DFT results

1. CdO [R3m], +2% uniaxial strain along [0001], other dimensions held: HSE06 theoretical lowest direct bandgap 1.050 eV, strain energy 2.739 meV/atom, longitudinal stress in uniaxial tension (+) or compression (−) 2.703 GPa [experimental value: unstrained CdO (rocksalt, Fm-3m): smallest direct gap 2.3 eV (optical band gap)]
2. NaBrF2 [P63/mmc], at 8 GPa: GW (G0W0@r2SCAN) theoretical lowest direct bandgap 4.836 eV
3. YScAl2N4 [C2/m], +1.5% biaxial strain in the (001) plane: PBEsol theoretical lowest direct bandgap 1.563 eV
4. Fr4AgBr3 [Cmmm]: optB88-vdW theoretical lowest direct bandgap 2.260 eV
5. GaAlN2 [P3m1], +2.4% biaxial strain in the (10-10) plane, other dimensions held: PBEsol theoretical lowest direct bandgap 2.362 eV
6. ThOsH6 [R-3m], +3% biaxial strain in the (10-10) plane: HSE06 theoretical lowest direct bandgap 3.553 eV
7. Cs6Te2SeS [P3]: DD-RSH-CAM theoretical lowest direct bandgap 3.932 eV
8. MoSTe [Cm]: rVV10 theoretical lowest direct bandgap 1.138 eV
9. Rb2BaThS4 [P2/m]: rev-vdW-DF2 theoretical lowest direct bandgap 2.270 eV
10. Cd4ZnSeTe4 [I-4m2], -2.25% biaxial strain in the (001) plane: HSE06 theoretical lowest direct bandgap 1.434 eV, strain energy 5.053 meV/atom, half-trace of the in-plane stress tensor (compression negative) -1.119 GPa
11. CdMgZnSSe2 [Cc], +1.5% uniaxial strain along [010], other dimensions held: LDA+U theoretical lowest direct bandgap 1.395 eV
12. ZnSiN2 [R3m], at 9 GPa: QSGW theoretical lowest direct bandgap 3.220 eV
13. SnS2 [Fd-3m], -1.2% uniaxial strain along [001]: GLLB-SC theoretical lowest direct bandgap 2.501 eV [experimental value: unstrained SnS2 (CdI2 type (C6), P-3m1): smallest direct gap 2.88 eV (direct transition, optical absorption)]
14. B4P2AsSb [P-4m2]: optB88-vdW theoretical lowest direct bandgap 0.975 eV
15. tetragonal SrC2 [I4/mmm]: TASK theoretical lowest direct bandgap 3.374 eV
16. CsRb2ReO4 [I-4]: PBEsol theoretical lowest direct bandgap 2.045 eV
17. Sr2In2O2Te3 [C2/m]: r2SCAN+D4 theoretical lowest direct bandgap 1.135 eV
18. BaP3 [C2/m], +2% biaxial strain in the (100) plane: HSE06 theoretical lowest direct bandgap 1.336 eV
19. CdMg5S5Se [P3m1]: r2SCAN-L theoretical lowest direct bandgap 2.573 eV
20. PbSnO3 [R-3], on the lattice of CdSnO3: HSE06 theoretical lowest direct bandgap 3.394 eV [experimental value: unstrained PbSnO3 (Fd-3m): band gap 2.8 eV (powder, UV-vis diffuse reflectance)]
21. SiSSe [Cmmm]: DD-RSH-CAM theoretical lowest direct bandgap 3.685 eV
22. SrCa5O6 [C2/m], -0.5% biaxial strain in the (001) plane: HISS theoretical lowest direct bandgap 6.339 eV
23. KBa2SbO [P4/mmm]: LDA (remark: doubtful: the gap is so narrow that the bands may be crossed or inverted) theoretical lowest direct bandgap 0.108 eV
24. Si2S3O [C2], +2% biaxial strain in the (010) plane: HSE06 theoretical lowest direct bandgap 4.489 eV, strain energy 4.461 meV/atom, half-trace of the in-plane stress tensor (compression negative) 1.662 GPa
25. SrCaNCl [R3m]: PBEsol theoretical lowest direct bandgap 1.991 eV
26. chalcopyrite ZnGeSb2, +3% biaxial strain in the (001) plane, other dimensions held: r2SCAN+SOC (remark: doubtful: the gap is so narrow that the bands may be crossed or inverted) theoretical lowest direct bandgap 0.074 eV
27. ZrHf2SSe5 [P3m1], -1.5% uniaxial strain along [11-20]: HSE06 theoretical lowest direct bandgap 1.522 eV
28. In2Ga2S3Se [R3m]: HSE06+D3(BJ) theoretical lowest direct bandgap 1.689 eV, harmonic mean of the directional hole effective masses 0.377 m₀, arithmetic mean of the Voigt and Reuss shear moduli 21.34 GPa, Hill Young's modulus EH 53.76 GPa, second-order elastic constant C11 94.68 GPa, second-order elastic constant C12 30.72 GPa
29. NaBeAs [P4/nmm]: WC theoretical lowest direct bandgap 1.371 eV
30. Nb2MoO8 [P1], +2.4% biaxial strain in the (001) plane: MN12-SX theoretical lowest direct bandgap 4.347 eV
31. MgHg2Zn2Te5 [Imm2]: HSE06 theoretical lowest direct bandgap 1.123 eV
32. CsKH2I4 [I422]: HSE06 theoretical lowest direct bandgap 4.653 eV